Calculated properties

* chromous bromide (P4$_2$/mnm, No. 136), P = 3 GPa: DFT-LDA net moment 1.33 μB/atom
* Ta$_2$Nb$_2$CN$_3$ (I4/mmm, No. 139), P = 10 GPa: MACE-MPA-0 (machine-learned potential) volume 10.7 Å³/atom
* CaCd$_4$La (F$\bar{4}$3m, No. 216), at the lattice parameters of BaCd$_4$La: DFT (PBEsol) density of states within about 0.2 eV of the Fermi level 0.542 states/eV per atom
* GeSnSe$_4$, 2D slab, ε$_{biax}$ = +2.4% in plane: DFT-LDA mean in-plane stress, positive in tension 2.037 N/m
* SnGeTi2O8 (Pmmm), uniaxially strained by +1.6% along [001]: HSE06 hybrid DFT computed band gap 3.04 eV
* LuNi$_5$ (P6/mmm, No. 191): MACE-MPA-0 (machine-learned potential) volume 13.3 Å³/atom; vs measured: volume = 13.39 Å³/atom (diffraction)
* CoSb6Se2 (P-62m): DFT-LDA lowest optical phonon at the zone centre (negative if imaginary) -100.0 cm⁻¹
* TiVO3 (R3c): DFT-LDA largest spin moment on one atom 1.337 μB
* PtNiSi$_2$ (Pmn2$_1$, No. 31), under uniaxial strain of +1.5% in the [010] direction: optB88-vdW density of states within about 0.2 eV of the Fermi level 0.274 states/eV per atom
* Pb$_2$ZrSnO$_6$ (Pmm2, No. 25), ε$_{biax}$ = +1.2% in the (010) plane: DFT (PBEsol) volume 14.3 Å³/atom
* B$_6$P$_5$N (Cm, No. 8): DFT (PBEsol) hole mass (harmonic mean over directions) 0.308 m_e
* Si$_3$C$_2$ (Imm2, No. 44): RPBE density of states within about 0.2 eV of the Fermi level 0.137 states/eV per atom
* Sn$_2$Si$_4$C$_5$Ge (Pm, No. 6), under uniaxial strain of -1.2% in the [100] direction: vdW-DF-cx density of states within about 0.4 eV of the Fermi level 0.095 states/eV per atom
* WReS$_2$Se$_2$ (P3m1, No. 156): DFT-LDA density of states at the Fermi level 0.549 states/eV per atom
* Sn$_3$Ge$_3$Si$_6$N$_{16}$ (P1, No. 1): r2SCAN meta-GGA (remark: doubtful) hole mass (harmonic mean over directions) 1.746 m_e
* WTiO$_4$ (Cmmm, No. 65), under biaxial strain of -1.5% in the (100) plane, other dimensions fixed: DFT (PBEsol) mean distance to the nearest neighbour 1.946 Å, shortest distance from O to its first shell of neighbours 1.943 Å, longest distance from O to its first shell of neighbours 1.994 Å